Computed values

Formula, Space group, Case, Method, Volume [Å3/atom], lab value
orthorhombic Ti3ZrSi8, Amm2, +0.8% [010] uniaxial strain, r2SCAN, 14.9, -
2H-aluminum nitride, -, -, r²SCAN+D3(BJ)-ATM, 10.3, volume = 10.43 Å³/atom (diffraction)